crystal & space group & case & lab value & functional & remark & result \\
\hline
trigonal In$_5$AlAs$_3$Bi$_3$ & P3m1 & uniaxial strain ∥ [11-20]: -1% & - & GGA-PBEsol & - & mean atomic volume 32 Å³ per atom \\
orthorhombic HfPb$_2$GeO$_8$ & Cmm2 & keeping the HfSn$_2$GeO$_8$ lattice & - & HSEsol & - & calculated minimum direct energy gap 2.483 eV \\
triclinic Mg$_5$CdS$_2$Se$_4$ & P1 & - & - & HISS+SOC & - & calculated minimum direct energy gap 3.790 eV; directionally averaged hole effective mass (harmonic mean) 0.564 mₑ \\
CuAgSe4O10 & P-1 & - & - & rVV10 & - & lowest optical phonon frequency at Γ (imaginary shown as negative) 59.02 cm-1 \\
orthorhombic AuCuAl & Ama2 & - & - & GAM & - & formation energy per atom -0.2 eV atom⁻¹ \\
cubic Ti$_2$NbPt & Fm-3m & - & - & GGA-PBEsol & - & mean atomic volume 15 Å³ per atom \\
tetragonal LuAsO$_4$ (lutetium arsenate) & P4/nbm & - & LuAsO4 (I41/amd): volume = 12.53 Å³/atom (diffraction) & GGA-PBEsol & - & mean atomic volume 11 Å³ per atom \\
TaVTi4Ga2 & I4/mmm & - & - & MACE-MPA-0 (machine-learned potential) & doubtful: it relaxed to a cell whose proportions differ from the given one's by over 8%; without LO-TO splitting & top zone-centre optical mode 212 cm-1 \\
hexagonal AsSCl & P6$_3$mc & - & - & LDA & - & directionally averaged hole effective mass (harmonic mean) 0.890 mₑ; polycrystalline shear modulus in the Voigt-Reuss-Hill approximation 18.89 GPa; isotropic Young's modulus in the Voigt–Reuss–Hill (VRH) scheme 47.78 GPa; elastic stiffness constant C$_{11}$ 94.58 GPa; elastic stiffness constant C$_{12}$ 33.64 GPa \\
orthorhombic Sc$_3$AlC & Cmmm & - & - & HSE06 & - & DOS near E$_F$ (about ±0.2 eV) 0.339 states/eV per atom \\
delafossite cuprous aluminate & R-3m & under uniaxial strain of +2% in the [0001] direction, other dimensions fixed & - & MS-PBEl & - & calculated minimum direct energy gap 2.598 eV \\
tetragonal NbCoSi & P4/nmm & - & - & rMS-RPBEl & - & DOS near E$_F$ (about ±0.2 eV) 0.470 states/eV per atom \\
tetragonal CaRh$_2$TlPb & I4mm & pressurized to 5 GPa & - & GGA-PBEsol & without LO-TO splitting & top zone-centre optical mode 208 cm-1 \\
SnPt3Ge2 & P6/mmm & - & - & PET-OMat-S (machine-learned potential) & doubtful: it relaxed to a cell whose proportions differ from the given one's by over 8% & lowest optical phonon frequency at Γ (imaginary shown as negative) -45.41 cm-1 \\
hexagonal CrN (chromium mononitride) & P-6m2 & - & CrN (Fm-3m): highest zone-centre phonon = 403 cm⁻¹ (film, 300 K, far-infrared ellipsometry) & r²SCAN & without LO-TO splitting & top zone-centre optical mode 596 cm-1 \\
tetragonal SrMgZrPt$_2$ & I-4m2 & keeping the SrMgTiPt$_2$ lattice & - & r2SCAN+SOC & - & DOS near E$_F$ (about ±0.2 eV) 0.681 states/eV per atom \\